{"compound": "GeSb2S4", "space_group": "I-4m2", "method": "DFT-LDA", "volume [Å³/atom]": 22.1}
{"compound": "6H-SiC", "space_group": "P63mc", "system": "+0.8% biaxial strain in the (0001) plane", "method": "Vashishta (force field)", "volume [Å³/atom]": 10.4, "experimental value": "unstrained SiC (6-layer polytype, P63mc): volume = 10.36 Å³/atom (diffraction)"}
{"compound": "Pb2TaSnO6", "space_group": "Fm-3m", "method": "DFT (PBEsol)", "volume [Å³/atom]": 13.6}
{"compound": "half-Heusler TaFeSb", "method": "DFT (PBE)", "density [g/cm³]": 11.29, "mean distance to the nearest neighbour [Å]": 2.577, "lattice constant a [Å]": 5.952, "mean distance from the Ta site to its 4 nearest neighbours [Å]": 2.577, "experimental value": "a = 5.938 Å (cubic half-Heusler, ceramic, powder XRD)"}
{"compound": "Ta4OsFe2Ir", "space_group": "R-3m", "system": "-3.6% uniaxial strain along [0001], other dimensions held", "method": "r2SCAN meta-GGA", "magnetic moment [μB/atom]": 0.49}
{"compound": "Lu2ScAlO6", "space_group": "I4/m", "system": "at 4 GPa", "method": "DFT (PBE)", "electron effective mass [m_e]": 0.89}
{"compound": "wurtzite Si0.5Ge0.5", "method": "r2SCAN meta-GGA", "shear modulus (Hill average) [GPa]": 63.90, "Young's modulus (Hill average) [GPa]": 152.9, "energy relative to the Pmm2 structure [meV/atom]": 16.72, "Poisson's ratio (Hill average)": 0.197, "Vickers hardness (empirical estimate) [GPa]": 9.650}
{"compound": "ordered Ge0.1Si0.9", "space_group": "R3m", "method": "r2SCAN+rVV10", "electron effective mass [m_e]": 0.26}
{"compound": "MgGa2As2", "space_group": "R-3m", "method": "DFT (PBE)", "volume [Å³/atom]": 22.0}
{"compound": "3C-AlN", "system": "+0.75% uniaxial strain along [111]", "method": "DFT (PBE)", "lowest optical phonon at the zone centre (negative if imaginary) [cm⁻¹]": 633.6, "mean electronic relative permittivity": 4.596, "long-wavelength refractive index (mean over directions)": 2.144, "birefringence (extraordinary less ordinary index)": 0.007, "experimental value": "unstrained AlN (P63mc): refractive index = 2.15 (at 413.3 nm); unstrained AlN (zinc blende, F-43m): electronic permittivity = 4.2"}
{"compound": "MgZnO2", "space_group": "R3m", "system": "+1% biaxial strain in the (0001) plane", "method": "DFT (PBE)", "lattice constant a [Å]": 3.303, "lattice constant c [Å]": 15.80, "density [g/cm³]": 4.060, "mean distance to the nearest neighbour [Å]": 1.998, "shortest distance from O to its first shell of neighbours [Å]": 1.996, "longest distance from O to its first shell of neighbours [Å]": 2.022}
{"compound": "Gd2Mn3Sb4S12", "space_group": "Cm", "method": "PBE+U", "formation energy [eV/atom]": -1.04}